First-principles data

2H delafossite silver aluminate
functional: r²SCAN
mean atomic volume: 11 Å3/atom
experiment: volume = 11.09 Å³/atom (diffraction)